DFT results

compound & symmetry & method & remark & V/N [Å^3/atom] & measured \\
\hline
body-centered cubic molybdenum & - & EAM (force field) & - & 15.6 & volume = 15.58 Å³/atom (diffraction) \\
NiZnInSb & P3m1, No. 156 & LDA & - & 18.3 & - \\
InGa3N4 & P-43m & PET-OMat-S+D3(BJ) (machine-learned potential) & - & 12.5 & - \\
La3ScGe4Si4 & C222 & GGA-PBE & - & 22.0 & - \\
AlB₃N₂P₂ & Imm2, No. 44 & GGA-PBE & - & 14.4 & - \\
ordered Na₀.₅Li₀.₅TaO₃ & Cmmm, No. 65 & LDA & - & 11.3 & - \\
sodium yttrium fluoride & R-3m, No. 166 & PET-MAD-S 1.6 (machine-learned potential) & - & 13.8 & - \\
wurtzite boron nitride & - & PET-MAD-S 1.6+D3(BJ) (machine-learned potential) & - & 5.8 & BN (F-43m): volume = 5.91 Å³/atom (diffraction) \\
ordered Al₀.₅In₀.₅N & P-4m2, No. 115 & SevenNet-l3i5 (machine-learned potential) & - & 13.1 & - \\
SnOS & P213 & MACE-MPA-0+D3(BJ) (machine-learned potential) & - & 15.5 & - \\
Al₂In₂Sb₃N & Cmm2, No. 35 & MACE-MPA-0 (machine-learned potential) & doubtful: it relaxed to a cell whose proportions differ from the given one's by over 8% & 26.4 & - \\
AuCuSn₈ & C222, No. 21 & PET-OMat-S (machine-learned potential) & - & 25.6 & - \\